r2SCAN+rVV10 predicts that OsK3N3 in Cmcm has a crystal density of 3.92 g/cc, an energy relative to competing phases of -136 meV/atom and a cohesive energy of 3.98 eV per atom.
r2SCAN+U predicts that Nb2Mn2Ba4O11 in I4/mmm has a max. atomic moment of 4.02 μB, a net magnetization of 0.00 T and a lowest energy among non-FM spin configurations, referenced to FM of -13 meV per magnetic atom.
r2SCAN+rVV10 gives Si4H12O3 in P1 a calculated minimum direct energy gap of 5.48 eV.
r2SCAN predicts that CdCl2-type NiCl2 in R-3m has a V/N of 20.8 Å³/atom. As measured, it has a volume of 20.31 Å³/atom (diffraction).